{"compound": "C4O6", "space_group": "P21/c", "method": "r2SCAN+D3(BJ)", "mean atomic volume [Å^3/atom]": 10.9}
{"compound": "rhombohedral Ga4In3N7", "space_group": "R3m", "method": "r2SCAN", "calculated Eg^dir [eV]": 1.263}
{"compound": "orthorhombic Fe4CoPd3B4", "space_group": "Amm2", "method": "r2SCAN", "mean atomic volume [Å^3/atom]": 10.3}
{"compound": "tetragonal Hf2MoCo6Al3", "space_group": "P4/mmm", "method": "mBEEF", "density of states within about 0.4 eV of the Fermi energy [states/eV per atom]": 0.363, "spin polarization P close to the Fermi level [%]": 45.44, "maximum local spin moment [μB]": 1.373}
{"compound": "orthorhombic Cu2HgSnS4", "space_group": "Fmm2", "method": "PBEsol", "mean atomic volume [Å^3/atom]": 20.9}
{"compound": "orthorhombic Li2O (lithium oxide)", "space_group": "Pnma", "system": "under biaxial strain of +3% in the (100) plane", "observed": "unstrained Li2O (Fm-3m): volume 8.22 Å³/atom (diffraction)", "method": "SevenNet-l3i5+D3(BJ) (machine-learned potential)", "mean atomic volume [Å^3/atom]": 7.6}
{"compound": "Pt2CoPdNi4Si4", "space_group": "Fmm2", "method": "LDA", "calculated energy band gap [eV]": 0.00}
{"compound": "AlB3N4", "space_group": "Amm2", "method": "MS2", "remark": "doubtful: it includes the strain energy of another functional's geometry", "ΔHf [eV/atom]": -0.98}
{"compound": "orthorhombic HfNb6C2N5", "space_group": "Imm2", "method": "SOGGA", "remark": "doubtful: it includes the strain energy of another functional's geometry", "ΔHf [eV/atom]": -1.16}
{"compound": "orthorhombic Rb2TlAs", "space_group": "Amm2", "method": "v2-sregTM", "remark": "doubtful", "conduction-band effective mass [mₑ]": 0.86}
{"compound": "monoclinic Al2ZrTaN4", "space_group": "P2/m", "method": "SevenNet-0 (machine-learned potential)", "ΔHf [eV/atom]": -1.16}
{"compound": "BaAgCuBi2", "space_group": "P4/nmm", "method": "MS0", "ΔHf [eV/atom]": -0.46}
{"compound": "Mg2Pt4B", "space_group": "Cmmm", "method": "WC", "density of states within about 0.2 eV of the Fermi energy [states/eV per atom]": 0.301}
{"compound": "monoclinic W4CuAgGa2", "space_group": "Pm", "system": "under biaxial strain of +1.5% in the (001) plane", "method": "HSEsol", "density of states within about 0.2 eV of the Fermi energy [states/eV per atom]": 0.326, "energy relative to the unstrained structure [meV atom⁻¹]": 6.014, "average in-plane stress (σxx + σyy)/2 (tensile > 0) [GPa]": 4.043}
{"compound": "monoclinic ZnInGaSe2Te2", "space_group": "C2", "method": "HSE06", "calculated Eg^dir [eV]": 1.732, "hole effective mass (harmonic mean over directions) [mₑ]": 0.253}
{"compound": "tetragonal LiSr4TaNb2O12", "space_group": "I4/mmm", "method": "HSE06", "mean atomic volume [Å^3/atom]": 13.0}